{"compound": "MgHfCu4", "space_group": "#216", "method": "PBEsol", "isotropic Poisson ratio (VRH)": 0.288, "longitudinal wave speed c_L in a polycrystal [km s⁻¹]": 4.975, "transverse wave speed c_T in a polycrystalline solid [km s⁻¹]": 2.715, "Debye characteristic temperature from elastic data [K]": 374.7}
{"compound": "Hf2Ti2C3", "space_group": "I4/mmm", "method": "BEEF-vdW", "DOS within ~0.2 eV of E_F [states/eV per atom]": 0.474}
{"compound": "TiMo3S6Te2", "space_group": "P3m1", "system": "on the lattice of ZrMo3S6Te2", "method": "PBEsol", "net spin moment [μB per atom]": 0.00}
{"compound": "indium monoantimonide-IV", "space_group": "#63", "method": "r2SCAN", "remark": "without LO-TO splitting", "highest phonon wavenumber at q = 0 (without LO–TO splitting) [cm⁻¹]": 159, "expt.": "InSb (zincblende, F-43m): highest zone-centre phonon 179.6 cm⁻¹ (300 K, polarized micro-Raman)"}
{"compound": "FePt2Cd", "space_group": "P4/mmm", "method": "PET-OMat-S (machine-learned potential)", "E_f [eV per atom]": -0.27}
{"compound": "YRhC2", "space_group": "#38", "system": "-2% uniaxial strain along [010]", "method": "r2SCAN+D3(BJ)-ATM+SOC", "atomic volume [A^3/atom]": 13.2}
{"compound": "lithium aluminum disulfide (LiAlS2)", "space_group": "#122", "method": "PET-OMat-S (machine-learned potential)", "c44 [GPa]": 35.59, "isotropic Poisson ratio (VRH)": 0.276, "longitudinal wave speed c_L in a polycrystal [km s⁻¹]": 6.199, "transverse wave speed c_T in a polycrystalline solid [km s⁻¹]": 3.447, "Debye characteristic temperature from elastic data [K]": 420.4}
{"compound": "TiMo5RuAg", "space_group": "Pmm2", "method": "PET-MAD-S 1.6 (machine-learned potential)", "incompressibility [GPa]": 187}
{"compound": "CaCuSb", "space_group": "P4/nmm", "method": "HSE06", "calculated E_gap [eV]": 0.00}
{"compound": "CsRb2KAu2Bi2", "space_group": "Pm", "method": "PBEsol", "conduction-band effective mass [m0]": 0.24}
{"compound": "Ag2GeSiSe4", "space_group": "#42", "method": "SevenNet-l3i5 (machine-learned potential)", "E_f [eV per atom]": -0.22}
{"compound": "Mn4RhAu3", "space_group": "#139", "method": "AM05", "remark": "not the ground state", "net spin moment [μB per atom]": 2.07}